First-principles data

CsBa2SnS4Cl in P2_1/c, monoclinic by r2SCAN+rVV10 -> formation energy -1.87 eV per atom
Os2AlSi in P4/mmm, tetragonal by DFT (r2SCAN) -> average volume per atom 13.0 Å3/atom
HfCuGeAs in P4/nmm, tetragonal by hybrid DFT (HSE06) -> theoretical energy band gap 0.00 eV
paraguanajuatite (bismuth selenide) by hybrid DFT (HSE06) -> theoretical direct gap Eg^dir 0.88 eV, theoretical Eg^SOC 0.16 eV [experimental value: band gap = 0.2 eV (trigonal layered, optical measurement), band gap = 0.35 eV (rhombohedral alpha)]